First-principles data

Compound	Symmetry	Theory	Bulk modulus in the random-phase approximation [GPa]	experiment
Re2C	P63/mmc	the RPA on the bulk modulus (on r²SCAN's orbitals)	403	bulk modulus = 375 GPa (single crystal, single-crystal XRD under compression)
CoNi2Sn4	C2/m	the RPA on the bulk modulus (on r²SCAN's orbitals)	121.5	-
AlZn2Zr2	P4/mbm	the RPA on the bulk modulus (on r²SCAN's orbitals)	111.7	-
CoGeMg	P4/nmm	the RPA on the bulk modulus (on r²SCAN's orbitals)	95	-